Simulation summary

Li3SeH (Pm-3m), +0.5% biaxial strain in the (111) plane by SG4 => calculated smallest direct gap 3.928 eV
CaSc2O4 (No. 62), +3% uniaxial strain parallel to [010] by DFT-r2SCAN => calculated smallest direct gap 4.007 eV
Cs2PdHgBr6 (I4/mmm) by evGW0@PBEsol => calculated smallest direct gap 2.566 eV
B5P2Bi2Sb (R3m) by HISS+SOC => calculated smallest direct gap 1.037 eV
LaZrNbO6 (No. 163), constrained to the LaTiNbO6 lattice by DFT-PBEsol => calculated smallest direct gap 3.876 eV
In2Al5As4P3 (No. 160), 2 GPa by PBE0-1/3 => calculated smallest direct gap 3.176 eV
C20H8S2 (P21/c), at 3 GPa by DD-r2SCANH => calculated smallest direct gap 2.957 eV
ZrHfO4 (No. 166) by DFT (LDA) => calculated smallest direct gap 3.631 eV
CsCuSe (P63/mmc) by DFT-HSE06 => calculated smallest direct gap 1.402 eV, optical transition energy (median) 5.842 eV
rhombohedral InSe, +2% uniaxial strain parallel to [1-100] by HSE06+D3 => calculated smallest direct gap 1.058 eV, energy difference ΔE with respect to the unstrained lattice 2.178 meV per atom, stress along the uniaxial loading direction (positive for tension) 1.174 GPa [measured: unstrained InSe (rhombohedral, R3m): smallest direct gap 1.35 eV]
Ca2Ta2O7 (Fd-3m), +1% uniaxial strain along [110] by DD-RSH-CAM => calculated smallest direct gap 4.540 eV
Pb4GeS2Se3 (No. 166), constrained to the Pb4SnS2Se3 lattice by PBE0 => calculated smallest direct gap 1.395 eV
cubic NO2 by PBEsol+D3(BJ) => calculated smallest direct gap 2.832 eV
CuAu-ordered CuInS2 (P-4m2), -1.6% biaxial strain in the (001) plane by DFT-HSE06 => calculated smallest direct gap 1.294 eV, optical transition energy (median) 6.541 eV, energy difference ΔE with respect to the unstrained lattice 3.243 meV per atom, mean in-plane stress (negative in compression) -1.397 GPa [measured: unstrained CuInS2 (chalcopyrite, I-42d): band gap 1.55 eV (single crystal, optical absorption)]
Ag2GeS3 (No. 9) by DFT-r2SCAN => calculated smallest direct gap 0.862 eV [measured: Ag2GeS3 (Cmc21): smallest direct gap 2.13 eV (powder, UV-vis diffuse reflectance)]
Cd2Ga2O5 (R3m), +3.6% shear strain between [0001] and [11-20] by DFT-HSE06 => calculated smallest direct gap 1.341 eV
YSc2AlN4 (Cm) by mBJ => calculated smallest direct gap 2.152 eV
BaRa2In3Si3H3 (No. 146) by DFT-HSE06 => calculated smallest direct gap 1.309 eV
Ga2Te3 (No. 109) by DFT-r2SCAN => calculated smallest direct gap 1.432 eV
C4H9NO4S (No. 7) by r2SCAN+D4 => calculated smallest direct gap 4.641 eV
A-type Y2O3 (P-3m1) by PBEsol0 => calculated smallest direct gap 6.690 eV [measured: Y2O3 (Ia-3): band gap 5.6 eV (approximate value)]
SrZrN2 (No. 122) by DFT-HSE06 => calculated smallest direct gap 3.401 eV
BaCaNH (No. 186) by r2SCAN+D3(BJ) => calculated smallest direct gap 2.071 eV
Sc2GeO4 (R-3m), at 1.5 GPa by SCAN => calculated smallest direct gap 2.533 eV